First-principles data

formula	space group	case	experimental value	theory	remark	result
anhydrite (calcium sulphate)	Cmcm	+0.8% uniaxial strain along [100]	unstrained CaSO4 (Cmcm): volume 12.73 Å³/atom (diffraction)	DFT (LDA)	-	cell volume per atom 12.3 Å^3/atom
In2PSb	P-4m2	-	-	DFT-PBEsol	-	B$_0$ 53 GPa
CdSe$_4$V$_2$	Fd-3m	-	-	DFT-PBEsol	-	theoretical density 5.689 g/cm3; average distance from each atom to its closest neighbor 2.550 Å; unit-cell edge length a 10.74 Å; average of the 6 shortest interatomic distances from the V site 2.544 Å
CoHfLa$_2$O$_6$	P4/mmm	-	-	DFT-PBEsol	-	net magnetization 0.04 Bohr magnetons per atom
C$_2$Ge$_3$Si$_4$Sn	Cm	-1% biaxial strain in the (001) plane	-	GFN1-xTB (tight binding)	-	cell volume per atom 18.0 Å^3/atom
Co$_3$GePd$_3$Si$_2$	P-6	-	-	MACE-MPA-0 (machine-learned potential)	-	elastic constant C$_{44}$ 91.41 GPa; VRH Poisson's ratio 0.325; longitudinal acoustic velocity (polycrystalline average) 5.484 km s⁻¹; transverse sound velocity v$_t$ of the polycrystalline aggregate 2.791 km s⁻¹; θ$_D$^el 396.7 K
BiNbSe4	P2/m	+4.5% biaxial strain in the (100) plane, other dimensions held	-	PBE+D3(BJ)	-	electronic DOS in a window of about ±0.2 eV centered on the Fermi energy 0.216 states/eV per atom; ΔE vs. the undeformed cell 35.71 meV per atom; mean in-plane stress (negative in compression) 4.777 GPa
AuH$_4$Y	Cmmm	at 4.5 GPa	-	PBE+D3(BJ)	-	calculated VBM–CBM gap 0.00 eV
O$_6$Si$_2$Sn	C222	-	-	DFT (LDA)	-	heat of formation -2.58 eV/atom
hafnium germanate	I4$_1$/a	-	-	PBE0@PBE	-	calculated VBM–CBM gap 6.70 eV
Ga2PCl	P-6m2	-	-	rev-vdW-DF2	-	hole effective mass (harmonic mean over directions) 1.006 m_0
GeMg$_4$O$_8$Si	I-4	-	-	SevenNet-0 (machine-learned potential)	-	G$_H$ 40.45 GPa; isotropic Young's modulus in the Voigt–Reuss–Hill (VRH) scheme 106.2 GPa; elastic constant C$_{11}$ 119.0 GPa; elastic constant C$_{12}$ 79.15 GPa; elastic constant C$_{13}$ 75.93 GPa; elastic constant C$_{33}$ 154.8 GPa
IrO$_7$Sr$_3$Zr	I4mm	-	-	DFT-PBEsol	-	theoretical density 6.578 g/cm3; average distance from each atom to its closest neighbor 2.137 Å; unit-cell edge length a 4.018 Å; length of lattice vector c 20.58 Å; average of the 6 shortest interatomic distances from the Ir site 2.008 Å
ZrTiO4	C2/m	-	-	MACE-MPA-0 (machine-learned potential)	-	cell volume per atom 13.6 Å^3/atom
ferrous oxide	Fm-3m	+1% biaxial strain in the (001) plane	unstrained FeO (Fm-3m): volume 10.12 Å³/atom (298 K, diffraction)	DFT-PBEsol	-	cell volume per atom 9.7 Å^3/atom
MoO$_6$W	Fm-3m	-	-	PET-OMat-S (machine-learned potential)	-	lowest optical-branch frequency at the BZ center (negative for an imaginary mode) -182.3 cm⁻¹
Heusler GeNi$_2$Zn	-	at 3 GPa	-	DFT-PBEsol	without LO-TO splitting	highest-frequency Γ mode without LO–TO splitting 229 cm⁻¹
tetragonal potassium hexabromostannate	-	+2% uniaxial strain along [100], other dimensions held	-	WC	-	calculated lowest direct band-gap energy E$_{dir}$ 1.462 eV
CoCu	P-6m2	-	-	LAK	-	net magnetization 0.88 Bohr magnetons per atom
AlMg$_2$NbS$_6$	R3	-	-	PET-OMat-S (machine-learned potential)	-	G$_H$ 20.40 GPa; isotropic Young's modulus in the Voigt–Reuss–Hill (VRH) scheme 53.93 GPa; elastic constant C$_{11}$ 108.6 GPa; elastic constant C$_{12}$ 44.37 GPa; elastic constant C$_{13}$ 23.88 GPa; elastic constant C$_{33}$ 70.21 GPa
S$_3$SeSn$_2$	-	isolated sheet	-	DFT-r2SCAN	-	hole effective mass (harmonic mean over directions) 0.359 m_0
Co$_2$GeLaSi	I4mm	-	-	MACE-MPA-0 (machine-learned potential)	-	heat of formation -0.67 eV/atom
TiTaMo4	P2/m	+1.5% biaxial strain in the (001) plane	-	DFT (LDA)	-	cell volume per atom 15.6 Å^3/atom
wurtzite aluminum antimonide	P6$_3$mc	+1% biaxial strain in the (0001) plane	unstrained AlSb (F-43m): volume 28.86 Å³/atom (diffraction)	DFT-PBE	-	cell volume per atom 30.7 Å^3/atom
B$_3$Cd$_4$O$_{10}$Sb	Cm	-	-	DFT-r2SCAN	-	calculated VBM–CBM gap 2.07 eV
ψ-Au$_3$In$_2$	-	+1% uniaxial strain along [11-20]	-	DFT-PBE	-	electronic DOS in a window of about ±0.2 eV centered on the Fermi energy 0.295 states/eV per atom; ΔE vs. the undeformed cell 0.073 meV per atom; applied uniaxial stress (σ > 0 for tension) 0.034 GPa
GeTi	F-43m	-	-	DFT-PBE	-	cell volume per atom 24.9 Å^3/atom
CsCl-type AgSc	-	-	volume 19.86 Å³/atom (diffraction)	PET-MAD-S 1.6 (machine-learned potential)	-	cell volume per atom 20.0 Å^3/atom
CoCu$_3$	Cmmm	-	-	DFT (LDA)	-	net magnetization 0.31 Bohr magnetons per atom
CHfNTa	P3m1	-	-	PET-MAD-S 1.6 (machine-learned potential)	-	heat of formation -1.24 eV/atom
GeSi	R-3m	-1% biaxial strain in the (11-20) plane	Si0.5Ge0.5 (diamond-type random alloy, Fd-3m): highest zone-centre phonon 490 cm⁻¹ (film, 300 K, Raman scattering)	GFN1-xTB (tight binding)	without LO-TO splitting	highest-frequency Γ mode without LO–TO splitting 405 cm⁻¹
Cu$_2$InO$_4$Sc	P-3m1	-2% uniaxial strain along [1-100]	-	DFT-PBE	doubtful	hole effective mass (harmonic mean over directions) 1.393 m_0